Computed values

DFT-PBEsol predicts that CO2 (carbon dioxide) (No. 180) has a theoretical E_g of 6.12 eV.
DFT (LDA) gives Ga6AlP2As5 (No. 160) (-1% [0001] uniaxial strain) a directionally averaged hole effective mass (harmonic mean) of 0.131 m0.
DFT-PBE predicts that InGaO3 (R32) (-0.75% biaxial strain in the (0001) plane) has a m_e* of 0.17 m0.
DFT-PBE gives TiSnAs2Te2 (No. 44) an a-axis lattice constant of 3.661 Å, a cell length b of 5.656 Å, a ρ_calc of 6.590 g/cm³ and a mean nearest-neighbour (NN) spacing of 2.816 Å.
DFT-PBEsol predicts that Zr6VTe2 (P-62m) has a N(E) within ~0.2 eV of E_F of 0.811 states/eV per atom.
vdW-DF2 predicts that Au4PbGeP4 (No. 38) has a theoretical E_g of 0.00 eV.
PET-OMAD-S (machine-learned potential) gives Ga7P4As3 (No. 160) a formation enthalpy of -0.36 eV/atom.
DFT-PBEsol gives Au4AgIn2Sn (No. 25) (-0.75% [100] uniaxial strain) a N(E) within ~0.2 eV of E_F of 0.321 states/eV per atom, an E_strain of 0.120 meV atom⁻¹ and an applied uniaxial stress (σ > 0 for tension) of -0.310 GPa.
PW91 gives ordered Ga0.8Al0.2P (No. 82) (same cell size and shape as Ga4AlAs5) a theoretical E_g of 1.18 eV.
DFT-PBEsol gives Ti8CN3 (No. 21) (pressurized to 12 GPa) a longest C–neighbour distance in the first coordination sphere of 2.045 Å and a volumetric change of -5.612 %.
DFT (r2SCAN) gives HfIr3Rh3As4 (No. 38) (remark: doubtful: it includes the strain energy of another functional's geometry) a formation enthalpy of -0.42 eV/atom.
MACE-MPA-0+D3(BJ) (machine-learned potential) gives KLaRu2O6 (No. 38) ((001) biaxial strain, ε = +4.5%) a minimum optical phonon frequency ω_min at the Γ point (imaginary modes negative) of 85.14 cm-1.
hybrid DFT (HSE06) predicts that Mn2P2O7 (manganese(II) pyrophosphate) (No. 14) ((001) biaxial strain, ε = -0.8%) (remark: not the ground state) has a theoretical E_g of 4.62 eV.
r2SCAN+rVV10 predicts that AlB2As3 (P3m1) (+1.6% biaxial strain in the (0001) plane, other dimensions held) has a N(E) within ~0.4 eV of E_F of 0.199 states/eV per atom, an E_strain of 8.438 meV atom⁻¹ and an average in-plane normal stress (+ tensile, − compressive) of 4.719 GPa.
LAK gives Pt6GeSi2 (No. 174) a N(E) within ~0.2 eV of E_F of 0.185 states/eV per atom.
DFT-PBE predicts that TiSiCO6 (No. 3) has a theoretical direct band gap of 3.682 eV.
PET-OMAD-S (machine-learned potential) gives elpasolite cesium silver indium chloride ((001) biaxial strain, ε = +1.5%) a cell volume per atom of 28.4 Å³ per atom. When unstrained Cs2AgInCl6 (Fm-3m) is measured, the volume is 28.68 Å³/atom (213 K, diffraction).
hybrid DFT (HSE06) predicts that AlPb2TaO6 (No. 38) has a theoretical direct band gap of 2.712 eV.
DFT-PBE gives Sr2SnTiO6 (No. 99) (same cell size and shape as Ba2SnTiO6) a static dielectric constant ε_0 of 52.1.
MACE-MPA-0 (machine-learned potential) gives InPS4 (I-4) (-1.5% biaxial strain in the (100) plane) an E_strain of 1.470 meV atom⁻¹ and an average in-plane normal stress (+ tensile, − compressive) of -0.636 GPa.
PET-OMat-S (machine-learned potential) predicts that ordered W0.5Mo0.5O3 (No. 99) ((001) biaxial strain, ε = -2.4%) has a cell volume per atom of 14.0 Å³ per atom.
DFT-PBE gives alpha-sodium hydroxide (No. 63) a cell volume per atom of 11.2 Å³ per atom. In experiments on NaOH (P21/m), the volume is 10.98 Å³/atom (diffraction).
DFT-PBEsol predicts that ZrSiO4 (F-43m) has a cell volume per atom of 23.4 Å³ per atom. As measured, ZrSiO4 (I41/amd) has a volume of 10.94 Å³/atom (diffraction).
DFT-PBEsol predicts that ordered Hf0.5Ti0.5O2 (No. 119) (+3% [001] uniaxial strain) has a mean ε_trans of -0.923 %.